At the PBE level, Ge3STe2 (P-3m1, trigonal) shows a density ρ of 5.676 g/cm3, an average nearest-neighbour interatomic distance of 2.880 Å, an a of 4.122 Å, a c-axis length of 10.04 Å and a mean bond length between the Ge site and its 6 nearest neighbours of 2.913 Å. According to PBEsol, Ca3SnTi2O9 (Cmmm, orthorhombic) has a density ρ of 4.442 g/cm3, an average nearest-neighbour interatomic distance of 2.048 Å, an a of 5.516 Å, a cell length b of 16.59 Å, a c-axis length of 3.911 Å and a mean bond length between the Ca site and its 12 nearest neighbours of 2.765 Å. At the PBE level, Zr4MgGeC2 (P-6m2) shows a density ρ of 5.663 g/cm3, an average nearest-neighbour interatomic distance of 2.500 Å, an a of 3.330 Å, a c-axis length of 14.83 Å and a mean bond length between the Mg site and its 12 nearest neighbours of 3.329 Å. At the LDA level, Sr2TiSnO6 (P4/mmm) shows a density ρ of 5.907 g/cm3, an average nearest-neighbour interatomic distance of 2.104 Å, an a of 3.953 Å, a c-axis length of 7.875 Å and a mean bond length between the Ti site and its 6 nearest neighbours of 1.950 Å. According to PBE, V4Ni4GaSi3 (P-43m) has a density ρ of 5.903 g/cm3, an average nearest-neighbour interatomic distance of 2.360 Å, an a of 5.503 Å and a mean bond length between the Ga site and its 10 nearest neighbours of 2.632 Å. According to PBEsol, rutile WO2 has a density ρ of 10.87 g/cm3, an average nearest-neighbour interatomic distance of 1.967 Å, an a of 4.965 Å, a c-axis length of 2.674 Å and a mean bond length between the W site and its 6 nearest neighbours of 2.017 Å. In the lab, WO2 (P21/c) shows a density of 11.05 g/cm³. At the LDA level, Sr2NiWO6 (I4/m) shows a density ρ of 7.311 g/cm3, an average nearest-neighbour interatomic distance of 2.050 Å, an a of 5.456 Å, a c-axis length of 7.839 Å and a mean bond length between the Ni site and its 6 nearest neighbours of 1.993 Å. In experiments on it, a = 5.564, c = 7.902 Å (292 K, powder XRD). In experiments on Sr2NiWO6 (tetragonal double perovskite, I4/m), the density is 6.97 g/cm³ (powder, nanostructure, 292 K, X-ray density, nanocrystalline, 49 nm crystallites, XRD Rietveld refinement). According to PBEsol, MnPt (P4/mmm) (remark: not the ground state) has a density ρ of 14.42 g/cm3, an average nearest-neighbour interatomic distance of 2.678 Å, an a of 2.870 Å, a c-axis length of 3.495 Å and a mean bond length between the Mn site and its 12 nearest neighbours of 2.742 Å. Experiment gives MnPt (P4/mmm) a = 2.83 Å (β', CuAu I type (L1_0), primitive tetragonal cell). At the PBEsol level, Ag3Zn3Ga2 (P-6m2) shows a density ρ of 8.780 g/cm3, an average nearest-neighbour interatomic distance of 2.782 Å, an a of 5.650 Å, a c-axis length of 4.510 Å and a mean bond length between the Zn site and its 12 nearest neighbours of 2.803 Å. At the PBEsol level, Fe2PtNi2 (I4mm, tetragonal) shows a density ρ of 11.92 g/cm3, an average nearest-neighbour interatomic distance of 2.500 Å, an a of 2.590 Å, a c-axis length of 17.62 Å and a mean bond length between the Pt site and its 12 nearest neighbours of 2.621 Å. At the PBE level, ZrTiSe4 (Cmmm) shows a density ρ of 5.035 g/cm3, an average nearest-neighbour interatomic distance of 2.581 Å, an a of 8.969 Å, a cell length b of 9.045 Å, a c-axis length of 3.699 Å and a mean bond length between the Se site and its 3 nearest neighbours of 2.622 Å. According to r2SCAN, Ti3Mo3Al2C4 (P-3m1, trigonal) has a density ρ of 5.996 g/cm3, an average nearest-neighbour interatomic distance of 2.221 Å, an a of 3.026 Å, a c-axis length of 18.64 Å and an average first-shell bond length around the Mo site of 2.155 Å. At the PBE level, Li2PbSb2O7 (I4/mmm) shows a density ρ of 6.441 g/cm3, an average nearest-neighbour interatomic distance of 2.064 Å, an a of 4.006 Å, a c-axis length of 18.52 Å and a mean bond length between the Sb site and its 6 nearest neighbours of 2.011 Å. At the PBEsol level, CSi2O6 (C2, monoclinic) shows a density ρ of 2.947 g/cm3, an average nearest-neighbour interatomic distance of 1.484 Å, an a of 7.549 Å, a cell length b of 4.829 Å, a c-axis length of 5.076 Å and a conventional unit cell angle β of 91.17 degrees. At the PBE level, ZrHf3Si4 (Pmm2) shows a density ρ of 8.578 g/cm3, an average nearest-neighbour interatomic distance of 2.717 Å, an a of 3.902 Å, a cell length b of 7.551 Å, a c-axis length of 4.856 Å and an average first-shell bond length around the Hf site of 2.953 Å. According to PBE, AuPdSn2 (P-3m1) has a density ρ of 10.19 g/cm3, an average nearest-neighbour interatomic distance of 2.798 Å, an a of 4.228 Å, a c-axis length of 5.693 Å and a mean bond length between the Pd site and its 8 nearest neighbours of 2.798 Å. At the PBEsol level, FeCo (R-3m, rhombohedral) shows a density ρ of 8.924 g/cm3, an average nearest-neighbour interatomic distance of 2.471 Å, an a of 2.472 Å, a c-axis length of 12.10 Å and a mean bond length between the Co site and its 12 nearest neighbours of 2.472 Å. Experimentally, FeCo (wairauite, Pm-3m) has a density of 8.2 g/cm³. According to PBEsol, YHfFe4 (F-43m, cubic) (alternating spin-up and spin-down (001) planes) has a density ρ of 9.815 g/cm3 and an average nearest-neighbour interatomic distance of 2.556 Å. At the rev-vdW-DF2 level, Sn3ZnO4 (Cm, monoclinic) shows a density ρ of 6.069 g/cm3, an average nearest-neighbour interatomic distance of 2.157 Å, an a of 5.523 Å, a cell length b of 4.188 Å, a c-axis length of 22.97 Å and a conventional unit cell angle β of 90.72 degrees. At the PBEsol level, CsCl-type TiRh shows a density ρ of 8.600 g/cm3, an average nearest-neighbour interatomic distance of 2.664 Å, an a of 3.076 Å and a mean bond length between the Ti site and its 8 nearest neighbours of 2.664 Å. When TiRh (Pm-3m) is measured, a = 3.126 Å (CsCl type, 1273 K, X-ray diffraction). When TiRh (phase not stated) is measured, the density is 8.31 g/cm³. At the r2SCAN level, KBaI3 (P4/mbm, tetragonal) shows a density ρ of 3.366 g/cm3, an average nearest-neighbour interatomic distance of 3.485 Å, an a of 9.068 Å, a c-axis length of 6.685 Å and a mean bond length between the Ba site and its 6 nearest neighbours of 3.389 Å. At the PBEsol level, CoPdSi (P-62m, hexagonal) (alternating spin-up and spin-down (0001) planes) shows a density ρ of 8.768 g/cm3 and an average nearest-neighbour interatomic distance of 2.324 Å. At the rev-vdW-DF2 level, PtSnWSe6 (P3m1, trigonal) shows a density ρ of 7.836 g/cm3, an average nearest-neighbour interatomic distance of 2.606 Å, an a of 3.675 Å, a c-axis length of 17.60 Å and a mean bond length between the Se site and its 3 nearest neighbours of 2.607 Å. At the rVV10 level, VBN2 (P-6m2) (remark: not the ground state) shows a density ρ of 3.111 g/cm3, an average nearest-neighbour interatomic distance of 1.716 Å, an a of 2.972 Å and a mean bond length between the V site and its 3 nearest neighbours of 1.716 Å. According to PBEsol, CuAlSb2P2 (C2, monoclinic) has a density ρ of 5.266 g/cm3, an average nearest-neighbour interatomic distance of 2.395 Å, an a of 10.69 Å, a cell length b of 4.307 Å, a c-axis length of 6.996 Å and a conventional unit cell angle β of 129.2 degrees. At the PBE level, Au shows a density ρ of 18.25 g/cm3, an average nearest-neighbour interatomic distance of 2.937 Å, an a of 4.154 Å and a mean bond length between the Au site and its 12 nearest neighbours of 2.937 Å. Experimentally, Au (Fm-3m) has a density of 19.3 g/cm³ (native gold) and a = 4.07 Å (fcc, 298 K). According to r2SCAN, KMnF3 (P4/mmm, tetragonal) has a density ρ of 3.427 g/cm3, an average nearest-neighbour interatomic distance of 2.264 Å and a mean bond length between the Mn site and its 6 nearest neighbours of 2.091 Å. Experiment gives KMnF3 (perovskite, Pm-3m) a density of 3.395 g/cm³ (pycnometry). According to PBE, NiAs-type MnSb has a density ρ of 7.208 g/cm3, an average nearest-neighbour interatomic distance of 2.749 Å, an a of 4.099 Å, a c-axis length of 5.596 Å and a mean bond length between the Mn site and its 8 nearest neighbours of 2.761 Å. Experiment gives it a density of 6.71 g/cm³ (hexagonal) and a = 4.15, c = 5.78 Å (NiAs type, 298 K). According to PBEsol, TiCrN2 (R-3m, rhombohedral) has a density ρ of 5.998 g/cm3 and an average nearest-neighbour interatomic distance of 2.060 Å. According to PBE, ilmenite-type LiNbO3 (R-3) has a density ρ of 4.291 g/cm3, an average nearest-neighbour interatomic distance of 1.947 Å, an a of 5.242 Å, a c-axis length of 14.43 Å and a shortest interatomic distance involving Nb of 1.893 Å. Experiment gives it a = 5.212, c = 14.356 Å (powder, Powder X-ray Rietveld refinement). Experiment gives LiNbO3 (R3c) a density of 4.64 g/cm³ (298 K). According to PBEsol, CaRu2P2 (I4/mmm, tetragonal) has a density ρ of 6.447 g/cm3, an average nearest-neighbour interatomic distance of 2.479 Å, an a of 4.031 Å, a c-axis length of 9.641 Å and a mean bond length between the Ru site and its 4 nearest neighbours of 2.319 Å. Experimentally, it has a = 4.046, c = 9.771 Å (ThCr2Si2 type). According to PBEsol, Ni3P (P63/mmc, hexagonal) has a density ρ of 8.366 g/cm3, an average nearest-neighbour interatomic distance of 2.393 Å, an a of 4.939 Å, a c-axis length of 3.892 Å and a mean bond length between the P site and its 12 nearest neighbours of 2.431 Å. Experiment gives Ni3P (Fe3P type, I-4) a density of 7.7 g/cm³ (298 K).